Simulation summary

1. NaAlSi (P4/nmm, tetragonal), under uniaxial strain of +1.5% in the [001] direction: GGA-PBEsol length of lattice vector a 4.094 Å, lattice constant c 7.408 Å, volumetric mass density 2.088 g cm⁻³, average nearest-neighbor distance ⟨d$_{NN}$⟩ 2.746 Å, shortest center-to-vertex distance in the Na coordination polyhedron 3.113 Å, longest Na bond length in the first coordination shell 3.537 Å [experimental value: unstrained NaAlSi (tetragonal anti-PbFCl type, P4/nmm): a = 4.125, c = 7.368 Å (single crystal, single-crystal X-ray diffraction)]
2. PbTiS3 (R3m): rev-vdW-DF2 length of lattice vector a 3.590 Å, lattice constant c 29.67 Å, volumetric mass density 5.286 g cm⁻³, average nearest-neighbor distance ⟨d$_{NN}$⟩ 2.534 Å, shortest center-to-vertex distance in the Pb coordination polyhedron 2.635 Å, longest Pb bond length in the first coordination shell 2.635 Å [experimental value: PbTiS3 (tetragonal): density = 5.74 g/cm³ (calculated from X-ray cell)]
3. PdNiGe$_2$ (P2$_1$/m, monoclinic): LDA length of lattice vector a 5.507 Å, length of lattice vector b 3.467 Å, lattice constant c 5.938 Å, volumetric mass density 9.092 g cm⁻³, average nearest-neighbor distance ⟨d$_{NN}$⟩ 2.368 Å, β (conventional cell) 90.30 °
4. RuNi3Ge3Si (Pm), -1.2% biaxial strain in the (001) plane: GGA-PBEsol length of lattice vector a 5.475 Å, length of lattice vector b 3.104 Å, lattice constant c 6.133 Å, volumetric mass density 8.334 g cm⁻³, average nearest-neighbor distance ⟨d$_{NN}$⟩ 2.337 Å, shortest center-to-vertex distance in the Ni coordination polyhedron 2.265 Å
5. W$_2$SeTe$_3$ (P3m1, trigonal), biaxial ε$_∥$ = +3.6%, (0001) plane: rVV10 length of lattice vector a 3.661 Å, lattice constant c 13.73 Å, volumetric mass density 8.642 g cm⁻³, average nearest-neighbor distance ⟨d$_{NN}$⟩ 2.734 Å, shortest center-to-vertex distance in the Se coordination polyhedron 2.638 Å, longest Se bond length in the first coordination shell 2.638 Å
6. TaReS$_2$Te$_2$ (P3m1, trigonal): PBE+D3(BJ) length of lattice vector a 3.394 Å, lattice constant c 12.50 Å, volumetric mass density 9.139 g cm⁻³, average nearest-neighbor distance ⟨d$_{NN}$⟩ 2.533 Å, shortest center-to-vertex distance in the Ta coordination polyhedron 2.463 Å, longest Ta bond length in the first coordination shell 2.769 Å
7. CdSnSi2O7 (C2): GGA-PBE length of lattice vector a 6.849 Å, length of lattice vector b 8.627 Å, lattice constant c 4.711 Å, volumetric mass density 4.882 g cm⁻³, average nearest-neighbor distance ⟨d$_{NN}$⟩ 1.731 Å, β (conventional cell) 102.6 °
8. Pb$_4$AlV$_3$O$_{13}$ (R3m, rhombohedral): PBE+U length of lattice vector a 7.249 Å, lattice constant c 17.57 Å
9. TaNbN$_2$ (Pmma, orthorhombic): GGA-PBEsol length of lattice vector a 5.533 Å, length of lattice vector b 2.951 Å, lattice constant c 5.114 Å, volumetric mass density 12.01 g cm⁻³, average nearest-neighbor distance ⟨d$_{NN}$⟩ 2.192 Å
10. ilmenite-type MnGeO3 (R-3), -2.4% uniaxial strain along [0001]: r²SCAN length of lattice vector a 5.045 Å, lattice constant c 14.02 Å, volumetric mass density 5.659 g cm⁻³, average nearest-neighbor distance ⟨d$_{NN}$⟩ 1.916 Å, shortest center-to-vertex distance in the O coordination polyhedron 1.876 Å, longest O bond length in the first coordination shell 2.076 Å [experimental value: MnGeO3 (ilmenite, R-3): a = 5.013 Å (high-pressure phase); unstrained MnGeO3 (orthopyroxene, Pbca): density = 4.777 g/cm³ (calculated from lattice constants, X-ray diffraction)]
11. Li$_3$GdCl$_6$ (C2/c, monoclinic): PBE+U length of lattice vector a 6.624 Å, length of lattice vector b 11.43 Å, lattice constant c 12.43 Å, β (conventional cell) 99.40 °
12. W$_2$ReO$_9$ (Cmmm, orthorhombic): GGA-PBE length of lattice vector a 5.406 Å, length of lattice vector b 16.21 Å, lattice constant c 3.820 Å, volumetric mass density 6.923 g cm⁻³, average nearest-neighbor distance ⟨d$_{NN}$⟩ 1.901 Å, shortest center-to-vertex distance in the Re coordination polyhedron 1.889 Å
13. ZnCdSn2O6 (Cm): GGA-PBE length of lattice vector a 11.67 Å, length of lattice vector b 3.276 Å, lattice constant c 7.833 Å, volumetric mass density 5.993 g cm⁻³, average nearest-neighbor distance ⟨d$_{NN}$⟩ 2.053 Å, β (conventional cell) 109.0 °
14. LiCuZrS$_3$ (Cmcm, orthorhombic): GGA-PBE length of lattice vector a 3.654 Å, length of lattice vector b 12.35 Å, lattice constant c 9.775 Å, volumetric mass density 3.883 g cm⁻³, average nearest-neighbor distance ⟨d$_{NN}$⟩ 2.411 Å, shortest center-to-vertex distance in the S coordination polyhedron 2.273 Å
15. CoPt$_2$Ni (P3m1, trigonal), biaxial ε$_∥$ = +1.5%, (0001) plane: GGA-PBEsol length of lattice vector a 2.704 Å, lattice constant c 8.406 Å, volumetric mass density 15.84 g cm⁻³, average nearest-neighbor distance ⟨d$_{NN}$⟩ 2.501 Å, shortest center-to-vertex distance in the Pt coordination polyhedron 2.587 Å, longest Pt bond length in the first coordination shell 2.880 Å
16. SmSbTe (P4/nmm, tetragonal): GGA-PBEsol length of lattice vector a 4.319 Å, lattice constant c 9.108 Å, volumetric mass density 7.813 g cm⁻³, average nearest-neighbor distance ⟨d$_{NN}$⟩ 3.108 Å, shortest center-to-vertex distance in the Te coordination polyhedron 3.135 Å, longest Te bond length in the first coordination shell 3.241 Å